Simulation summary

TeAsBr (C2/m) | rev-vdW-DF2 | computed band gap Eg 0.3 eV
triclinic BiPbAsSe₅ (P1̄) | r²SCAN | directionally averaged hole effective mass (harmonic mean) 0.738 m0 | shear modulus (VRH average) 12.10 GPa | E_VRH 28.74 GPa | Poisson's ratio (Voigt–Reuss–Hill average) 0.187 | polycrystalline longitudinal elastic wave velocity vl 2.247 km s⁻¹
C14H8S6 (P21/c), at 2 GPa | DD-RSH-CAM | computed direct gap Eg,dir 2.542 eV
orthorhombic LiK₂Sb (Cmcm) | PBEsol | directionally averaged hole effective mass (harmonic mean) 1.578 m0 | shear modulus (VRH average) 9.11 GPa | E_VRH 22.89 GPa | Poisson's ratio (Voigt–Reuss–Hill average) 0.257 | polycrystalline longitudinal elastic wave velocity vl 3.344 km s⁻¹
tetragonal CoRu₃WTi₃ (P4mm) | PBEsol | compression modulus 234 GPa
Hf2TiSiO8 (P2/m), at 9 GPa | rev-vdW-DF2 (remark: doubtful) | electron band mass 1.32 m0
trigonal MoRu₃N₂ (P3m1) | PBEsol (remark: without LO-TO splitting) | maximum zone-center phonon frequency (no LO-TO splitting) 505 cm-1
IF5 (Cmc21), at 3 GPa | HSE06+D3 | computed direct gap Eg,dir 6.228 eV
orthorhombic U₃O₈ (Cmmm), started as C222 | OFR2 | magnetization M 0.2 Bohr magnetons per atom
trigonal PtSnNbS₆ (P3m1) | TASK | computed band gap Eg 0.0 eV
orthorhombic AlPd₃Ag₅ (Imm2), -1.2% biaxial strain in the (010) plane | EAM (force field) | volume per atom 16 Å³ per atom
orthorhombic C₃H₃IO₂ (Cmce), at 1.5 GPa | r2SCAN+D3(BJ) | computed direct gap Eg,dir 2.681 eV
Ti3Cu4 (I4/mmm), -2.4% biaxial strain in the (001) plane | PET-OMat-S (machine-learned potential) | volume per atom 14 Å³ per atom; vs lab value: unstrained Ti3Cu4 (I4/mmm): volume = 13.86 Å³/atom (diffraction)
tetragonal Ga₂AuTa (P4/mmm) | PET-OMat-S (machine-learned potential) | shear modulus (VRH average) 39.62 GPa | E_VRH 108.7 GPa | elastic constant C11 170.1 GPa | elastic constant C12 139.3 GPa | elastic constant C13 116.2 GPa | elastic constant C33 183.5 GPa
cubic Sc₄CaBaO₈ (F4̄3m) | r²SCAN | formation enthalpy -3.6 eV atom⁻¹
FeB-type HfSi (Pnma) | MS-PBEl | volume per atom 17 Å³ per atom; vs lab value: volume = 16.97 Å³/atom (diffraction)